Computed values

Q: What does HSEsol give for the (11-20) surface of SrTiSb2 [R-3m] (6.2 Å film)?
A: The calculated band gap is 0.0 eV.

Q: What does rMS-RPBEl give for Ag₂BiSbF₈ [I4/mmm]?
A: The calculated band gap is 2.3 eV.

Q: What does HSEsol give for the (100) LiAgMoO₄ surface [I4̄] (film 12.6 angstroms in thickness)?
A: The calculated band gap is 4.3 eV.

Task: estimate the HSE06 result for the (010) YWN₃ surface [Pmc2₁] (film 17.7 angstroms in thickness).
Answer: calculated band gap 2.3 eV

Task: estimate the PBEsol result for Na₂Lu₂SO₃ [C2] (remark: doubtful: the cell's symmetry or starting geometry may have kept it from a lower structure).
Answer: calculated band gap 3.2 eV

Q: What does PBEsol+D3 give for Ba₅Bi₂O₂ [C2/m]?
A: The calculated band gap is 0.8 eV.

Q: What does HSE06 give for the (100) surface of Rb2CaBr4 [C2/m] (12.2 Å film)?
A: The calculated band gap is 5.2 eV.

Q: What does HSE06 give for Ti₂TaZn₆ [P6/mmm]?
A: The calculated band gap is 0.0 eV.

Task: estimate the HSE12s result for ScMn₂C₂ [Fddd].
Answer: calculated band gap 0.0 eV

Q: What does r²SCAN give for the (001) Li₄IrO₅ surface [I4/m] (film 7.8 angstroms in thickness)?
A: The calculated band gap is 0.0 eV.

Q: What does HSE06 give for the (110) surface of BaAgInP2 [C2/m] (8.1 Å film)?
A: The calculated band gap is 1.4 eV.

Measurements on bulk Sr2FeNbO6 (cubic double perovskite, Fm-3m) find a band gap of 2.06 eV.
Task: estimate the r2SCAN+rVV10 result for a (010)-oriented surface of strontium iron niobate (Sr₂FeNbO₆) [P2₁/c] (film 5.6 angstroms in thickness) (remark: not the ground state).
Answer: calculated band gap 1.3 eV

Measurements on TiFe2Si (full Heusler L2_1, Fm-3m) find a band gap of 0.4 eV (film, 300 K, optical absorption).
Task: estimate the LDA result for the (110) L21 TiFe₂Si surface (film 6.0 angstroms in thickness) (remark: doubtful).
Answer: calculated band gap 0.0 eV

Q: What does MS-B86bl give for TiV₃ [P4/nmm]?
A: The calculated band gap is 0.0 eV.

Q: What does LDA give for a (001)-oriented surface of calcium peroxide (CaO₂) [Immm] (film 13.7 angstroms in thickness)?
A: The calculated band gap is 1.8 eV.

Task: estimate the WC result for the (112̄0) LaRh₂CoGa₄ surface [R3̄m] (film 10.4 angstroms in thickness).
Answer: calculated band gap 0.0 eV

Task: estimate the LDA result for the (001) SrRhAs surface [P2₁3] (film 13.0 angstroms in thickness).
Answer: calculated band gap 0.0 eV

Task: estimate the r2SCAN0 result for ZrCl2I2 [C2/c].
Answer: calculated band gap 4.2 eV

Q: What does PBEsol+DMFT give for the (110) ZrMoO₄ surface [I4₁/amd] (film 8.8 angstroms in thickness)?
A: The calculated band gap is 1.5 eV.

Q: What does PBEsol+DMFT give for Fe₉PtPd₂ [P3̄m1]?
A: The calculated band gap is 0.0 eV.

Task: estimate the rSCAN result for Ta₂Mo₂WCrN₆ [Cm].
Answer: calculated band gap 0.0 eV

Q: What does HSE06 give for the (100) ordered Rb₀.₅Li₀.₅Cl surface [P4/nmm] (film 7.1 angstroms in thickness)?
A: The calculated band gap is 5.9 eV.

Task: estimate the evGW0@r2SCAN result for Cd₂Zn₄STeSe₄ [Cm].
Answer: calculated band gap 1.9 eV

Task: estimate the HSE06 result for ordered Sr₀.₅Ca₀.₅CrO₄ [C2/m].
Answer: calculated band gap 4.2 eV